scheelite-type VScO$_4$
functional: PBE0
theoretical energy band gap: 4.88 eV
experimental value: VScO4 (I41/amd): optical gap 3.49 eV (77 K, lowest band of the luminescence excitation spectrum)